First-principles data

Q: What does r2SCAN give for NbCuAlSi in No. 47?
A: The calculated VBM–CBM gap is 0.00 eV.

As measured, BaAl2O4 (P63) has an optical gap of 6.5 eV (roughly, at 10 K, by ultraviolet excitation spectroscopy, on a powder).
Q: What does HSE06 give for BaAl2O4 in P-31m?
A: The calculated VBM–CBM gap is 6.10 eV.

Q: What does HSE06 give for Na8CaZnW2N8 in No. 5?
A: The calculated VBM–CBM gap is 2.79 eV.

Q: What does r2SCAN give for Ti3CN2 in No. 139?
A: The calculated VBM–CBM gap is 0.00 eV.

Task: estimate the DD-r2SCANH with spin-orbit coupling result for Ca3Th3F16 in No. 150.
Answer: calculated VBM–CBM gap 3.77 eV

Task: estimate the r2SCAN result for Mg3Zn16AlO(OH)20F19 in No. 1.
Answer: calculated VBM–CBM gap 3.65 eV

Task: estimate the HSE06 result for Rb2GaSb2 in No. 62.
Answer: calculated VBM–CBM gap 1.46 eV

Task: estimate the r2SCANh result for TlSr7Ag8SiO4(AsO4)7 in No. 8.
Answer: calculated VBM–CBM gap 2.29 eV

Q: What does r2SCAN+rVV10 give for Tl6Ti2O7 in R-3?
A: The calculated VBM–CBM gap is 2.44 eV.

Q: What does HSE06 give for Nb11Mo6ReO48 in No. 1?
A: The calculated VBM–CBM gap is 1.25 eV.

Q: What does r2SCANh give for Cs2Cd3S5 in No. 5?
A: The calculated VBM–CBM gap is 2.73 eV.

Task: estimate the HSE06 result for Dy2CF2 in No. 129 (remark: 4f levels left out).
Answer: calculated VBM–CBM gap 0.00 eV

Task: estimate the HSE06 result for Hf2SbN2 in C2/m.
Answer: calculated VBM–CBM gap 0.00 eV

Task: estimate the HSE06 result for ThNpO4 in No. 227.
Answer: calculated VBM–CBM gap 3.17 eV

Task: estimate the r2SCAN result for La(OH)2F in P21/m.
Answer: calculated VBM–CBM gap 5.12 eV

Task: estimate the r2SCAN result for Ag4HgGe2S7 in Cc.
Answer: calculated VBM–CBM gap 0.92 eV

Q: What does DD-r2SCANH with spin-orbit coupling give for ordered Cd1.5Zn3.5Cl8 in No. 2?
A: The calculated VBM–CBM gap is 4.34 eV.

Task: estimate the r2SCAN result for Ir4Cu2Ga9 in P31m (no spin).
Answer: calculated VBM–CBM gap 0.00 eV

Q: What does DD-r2SCANH with spin-orbit coupling give for MoS2 in No. 187?
A: The calculated VBM–CBM gap is 1.76 eV.

Q: What does r2SCAN give for AgAsO3 in No. 227?
A: The calculated VBM–CBM gap is 0.00 eV.

Task: estimate the r2SCAN result for Ta3VSb12O32 in No. 1.
Answer: calculated VBM–CBM gap 1.25 eV

Task: estimate the r2SCAN+rVV10 result for InGa2Sb3 in No. 9.
Answer: calculated VBM–CBM gap 0.32 eV

Task: estimate the HSE06 result for La6WO12 in No. 148.
Answer: calculated VBM–CBM gap 4.72 eV

Q: What does PBEsol give for CsSc9Se12 in P31m?
A: The calculated VBM–CBM gap is 0.00 eV.

Q: What does r2SCAN give for Ca13Al14 in No. 12?
A: The calculated VBM–CBM gap is 0.00 eV.

Task: estimate the HSE06 result for Tl4RhRu3O14 in Pmma.
Answer: calculated VBM–CBM gap 0.00 eV

Q: What does HSE06 give for Ba7Ta16TcO48 in No. 8?
A: The calculated VBM–CBM gap is 4.12 eV.

Task: estimate the HSE06 result for RbGa3O5 in P212121.
Answer: calculated VBM–CBM gap 4.17 eV

Q: What does HSE06 give for Cd(SH)Br in P63mc?
A: The calculated VBM–CBM gap is 3.64 eV.

Task: estimate the r2SCAN result for In3N in No. 44.
Answer: calculated VBM–CBM gap 0.00 eV

Q: What does HSE06 give for warwickite MgScBO4?
A: The calculated VBM–CBM gap is 6.60 eV.

Q: What does r2SCAN give for Cu3WSbSe3 in R3m?
A: The calculated VBM–CBM gap is 0.82 eV.